First-principles data

Cu2Ta4O11 (C2/c) by DFT (r2SCAN) → volume 12.3 Å³/atom
Mo3Si4 (I4/mmm) by DFT (PBEsol) → volume 13.6 Å³/atom
orthorhombic GeSn2Ta5 (Cmcm) by r2SCAN+rVV10 → volume 18.4 Å³/atom
tetragonal GaKTe2 (I4/mcm) by r2SCAN+rVV10 → volume 31.4 Å³/atom
trigonal AuCu2Se4V (P-3m1) by DFT (r2SCAN) → volume 21.2 Å³/atom
tetragonal Cd2HgMgSe4 (I-42m) by r2SCAN+rVV10 → volume 27.9 Å³/atom
tetragonal InTl2 (I4/mmm) by optB86b-vdW → volume 29.0 Å³/atom
Y6BeI12 (Pm) by DFT (r2SCAN) → volume 37.3 Å³/atom
cubic Al6ScZr (Fm-3m) by DFT (r2SCAN) → volume 17.1 Å³/atom
cubic Hg2O7Ta2 (Fd-3m) by hybrid DFT (HSE06) → volume 13.1 Å³/atom
trigonal Al3Co2Mn (P-3m1) by DFT (r2SCAN) → volume 12.3 Å³/atom
orthorhombic B2IrLaRu2 (Cmmm) by DFT (r2SCAN) → volume 13.6 Å³/atom
monoclinic Ga2MgTe4 (Pc) by r2SCAN+rVV10 → volume 31.9 Å³/atom
CoAlB4 (Cmmm) by DFT (r2SCAN) → volume 8.1 Å³/atom
triclinic Na2PbSn4Zn (P1) by DFT (r2SCAN) → volume 29.0 Å³/atom
orthorhombic MgO4Te (Cmmm) by hybrid DFT (HSE06) → volume 11.1 Å³/atom
La6YS8 (Fm-3m) by r2SCAN+rVV10 → volume 26.4 Å³/atom
monoclinic gadolinium metaborate (P2_1/c) by DFT (r2SCAN) → volume 11.4 Å³/atom; vs experiment: GdB3O6 (C2/c): volume = 9.81 Å³/atom (diffraction)
monoclinic RuSeSi (P2_1/c) by r2SCAN+rVV10 → volume 16.3 Å³/atom
rhombohedral ordered Sn0.125Ge0.25Si0.625 (R-3m) by DFT (r2SCAN) → volume 22.5 Å³/atom
rhombohedral H6NiSc (R-3m) by DFT (r2SCAN) → volume 6.6 Å³/atom
ScTi2B2N2 (P63/mmc) by DFT (r2SCAN) → volume 9.6 Å³/atom
rhombohedral LiMoNbO6 (R3) by r2SCANh → volume 12.5 Å³/atom
rhombohedral ScV2MoC3H (R3m) by DFT (r2SCAN) → volume 9.7 Å³/atom
RuInGa2 (Pmn21) by r2SCAN+rVV10 → volume 19.0 Å³/atom
Cs3PO4 (Pnma) by DFT (r2SCAN) → volume 22.1 Å³/atom
tetragonal Sb6Sn5 (P4/nmm) by DFT (r2SCAN) → volume 29.7 Å³/atom
rhombohedral bismuth antimonide (R3m) by optB86b-vdW → volume 33.3 Å³/atom
tetragonal Co3Fe2 (I4/mmm) by DFT (r2SCAN) → volume 11.3 Å³/atom
AgBiTe3 (R-3m) by r2SCAN+D4 → volume 29.5 Å³/atom
KCd2AlTe4 (Pmn21) by DFT (r2SCAN) → volume 37.0 Å³/atom
LiLuIr2Sn2 (P63/mmc) by DFT (PBEsol) → volume 18.2 Å³/atom